Simulation summary

Formula	Space group	Case	Functional	Remark	Result	measured
La4MnFe3Si4	P-4m2	-	MACE-MPA-0 (machine-learned potential)	-	elastic tensor component C44 15.29 GPa; VRH Poisson's ratio 0.264; longitudinal wave velocity of the polycrystalline aggregate 3.722 km s⁻¹; polycrystalline transverse sound velocity 2.108 km s⁻¹; Debye temperature derived from elastic moduli 257.9 K	-
PtAl4	I4/m	-	revPBE	-	calculated bandgap energy 0.00 eV	-
zinc-blende copper(I) chloride	-	+1.5% (110) biaxial strain, out-of-plane dimension fixed	GFN1-xTB (tight binding)	-	lowest q = 0 optical phonon frequency ν_opt (minus sign if imaginary) 207.7 cm⁻¹	-
CrBi2S2Te2	-	sheet	PBE	-	nearest-neighbor distance averaged over all atoms 2.804 Å; z_max − z_min of the atomic positions 10.15 Å; unit cell dimension a 4.125 Å; average distance from the Cr site to its 6 nearest neighbors 2.741 Å	-
trigonal Te	P3221	+3.6% uniaxial strain along [0001]	LDA (VWN)	-	calculated bandgap energy 0.00 eV	unstrained Te (hexagonal, P3121): band gap = 0.33 eV
Fe3Co4Ni5	Pmmm	-	MACE-MPA-0 (machine-learned potential)	-	volume per atom 11.2 Å3/atom	-
Sr2ZrHfO6	Fm-3m	-	PBE	doubtful: it includes the strain energy of another functional's geometry	ΔHf -3.34 eV atom⁻¹	-
MgY4ScFe2	R-3m	in the MgY4ScOs2 lattice	LDA	-	calculated bandgap energy 0.00 eV	-
WTiV2O8	C2/m	+1.5% uniaxial strain along [100]	PBEsol	-	calculated bandgap energy 0.00 eV	-
CoV2RuO6	R3	+1% biaxial strain in the (0001) plane	rSCAN	-	net magnetic moment μ 0.50 Bohr magnetons per atom	-
InGa6AlN8	Cm	+3% uniaxial deformation along [100], cell otherwise fixed	PBEsol	-	nearest-neighbor distance averaged over all atoms 1.960 Å; shortest bond length from Ga to its first coordination sphere 1.921 Å; longest center-to-vertex distance in the Ga coordination polyhedron 2.045 Å	-
FeCo2NiB4	Amm2	+2.4% uniaxial deformation along [001], cell otherwise fixed	PBEsol	-	net magnetic moment μ 0.04 Bohr magnetons per atom	-
SrMgSi	P4/nmm	-	r²SCAN	without LO-TO splitting	highest optical phonon frequency at Γ 306 cm⁻¹	-
ordered W0.5Mo0.5S2	P-3m1	-	GLLB-SC	-	calculated bandgap energy 1.37 eV	W0.5Mo0.5S2 (alloy, P63/mmc): band gap = 1.4 eV (photoluminescence at ambient conditions)
Na2MnF4	I4/mmm	-	r2SCAN+rVV10	doubtful: it includes the strain energy of another functional's geometry	ΔHf -2.88 eV atom⁻¹	-
ScPb2SbO6	P4/mmm	-	r2SCANh	doubtful: the step to a band edge, which was taken from another method's bands, may not hold here	calculated lowest direct band-gap energy E_dir 3.420 eV	-